Calculated properties

1. W2C in P-31m, B substituting for C (site 1 of 2), 1 in 9: PBEsol DOS near E_F (about ±0.4 eV) 0.537 states/eV per atom
2. Ge2Bi2S2Te3 in #8: GLLB-SC m_e* 0.21 m₀
3. (110) ordered Hf0.5Ti0.5Si2 surface in #22, 8.5 Å film: PBE work function φ 4.11 eV
4. θ-CuAl2 in #140, Fe_Cu defect, 1 in 8: MACE-MPA-0 (machine-learned potential) substitution energy -0.57 eV
5. ditantalum silicide in #72, under -1% of biaxial strain in the (100) plane: LDA DOS near E_F (about ±0.4 eV) 0.585 states/eV per atom
6. Mo-Ag compound Mo3Ag2 in #12: r2SCAN+SOC computed band-gap energy 0.00 eV
7. Cd2ZnTe3 in Cmc21: MACE-MPA-0 (machine-learned potential) Hill-averaged shear modulus G_H 14.45 GPa, VRH Young's modulus 38.42 GPa, polycrystalline Poisson's ratio ν (Hill average) 0.330, isotropic aggregate V_P 3.236 km/s, isotropic aggregate V_S 1.631 km/s, elastic Debye temperature θ_D 167.6 K
8. ZrSSe in C2/m, sheet, 1 layer: r2SCAN+D3(BJ) energy of cleavage 0.33 J/m2
9. ordered CdSe0.5Te0.5 in #156, neutral Te_Se defect, 36-atom cell, from the pure elements: PBEsol (remark: doubtful: it includes the strain energy of another functional's geometry) defect formation enthalpy ΔH_f 0.13 eV
10. lutetium tantalum niobium oxide Lu2TaNbO8 in #3: HSE06 computed band-gap energy 5.09 eV
11. 2H-gold: EAM (force field) V/N 16.8 Å^3/atom [measured: volume = 17.77 Å³/atom (diffraction)]
12. GaAl in Aem2, In substituting for Ga, 1 in 16: PBE DOS near E_F (about ±0.4 eV) 0.217 states/eV per atom
13. silver tin telluride Ag2SnTe3 in #44, (100) facet, 6.8 Å film: PBEsol DOS near E_F (about ±0.2 eV) 0.340 states/eV per atom
14. TiRuO4 in Cmmm, (010) surface, 9.9 Å film: r2SCAN mean NN distance 1.910 Å, vertical distance between the film's topmost and bottommost nuclei 9.129 Å, minimum interatomic distance 1.803 Å
15. galena (lead(II) sulfide) in #225, (001) facet, 5.9 Å film: HSE06@PBE valence band maximum below the vacuum level 4.71 eV [measured: PbS (Fm-3m): ionisation energy = 5 eV (photoemission threshold)]
16. (110) vacancy-ordered double perovskite cesium hexabromoplatinate surface, 3.8 Å film: HSE06@PBE valence band maximum below the vacuum level 7.07 eV
17. lanthanum tungsten oxide La2WO6 in #148, (11-20) facet, 12.8 Å film: PBE conduction band minimum below the vacuum level 2.76 eV
18. GST124 in #160: rev-vdW-DF2 V/N 31.2 Å^3/atom
19. barium cuprate in #63: r2SCAN DOS near E_F (about ±0.4 eV) 0.178 states/eV per atom
20. Ti2Ag2SiGe in #31: PBEsol V/N 15.8 Å^3/atom
21. HfZr3 in P-6m2, (11-20) surface, 6.4 Å film: PBEsol DOS near E_F (about ±0.2 eV) 1.440 states/eV per atom
22. magnesium zinc oxide Mg2ZnO3 in #164, N_O defect (next to 3 Mg and 3 Zn), under +3% of biaxial strain in the (0001) plane ({111} on the underlying cubic axes), 1 in 12: r2SCAN total spin moment m_s of the cell 1 μB, maximum spin magnetic moment on a single atom 0.415 μB
23. beta-tin-type InSb in I-4m2, (100) surface, 11.6 Å film: PBEsol+D3(BJ) computed band-gap energy 0.00 eV [measured: bulk InSb (ZnS type, F-43m): band gap = 0.17 eV (298 K)]
24. Fe-Pt-Ni compound Fe2PtNi in #65, Co_Ni defect, 25% Co: LDA DOS near E_F (about ±0.4 eV) 0.903 states/eV per atom, spin polarisation in the vicinity of the Fermi level -44.39 %, total spin moment m_s of the cell 26.41 μB, maximum spin magnetic moment on a single atom 2.717 μB
25. (10-10) wurtzite indium phosphide surface in #186, 14.4 Å film: PBE+D3 conduction band minimum below the vacuum level 4.29 eV [measured: InP (cubic, F-43m): electron affinity = 4.38 eV]
26. ZnCd4MgSe5S in #6: MACE-MPA-0 (machine-learned potential) formation energy per atom -0.74 eV atom⁻¹
27. Ni2Ge in P63/mmc, (11-20) surface, 6.0 Å film: revPBE work function φ 4.49 eV
28. RhCo2 in Immm, (001) surface, 15.4 Å film: LDA work function φ 4.83 eV
29. lithium aluminum disulfide in #5: PBE+D3(BJ) ε_s 7.5
30. Hf2S2SeTe in #156, Zr_Hf defect (6-fold site), 1 in 8: rVV10 DOS near E_F (about ±0.4 eV) 0.215 states/eV per atom
31. sodium tetrachlorobismuthate in #12, ultrathin sheet, 1 layer: PBE+D3(BJ) conduction band minimum below the vacuum level 4.72 eV
32. Au-Cu-Sn compound Au2CuSn3 in #164: PET-OMAD-S (machine-learned potential) Hill-averaged shear modulus G_H 26.40 GPa, VRH Young's modulus 71.79 GPa, single-crystal elastic constant C11 109.8 GPa, single-crystal elastic constant C12 73.91 GPa, single-crystal elastic constant C13 62.65 GPa, single-crystal elastic constant C33 153.2 GPa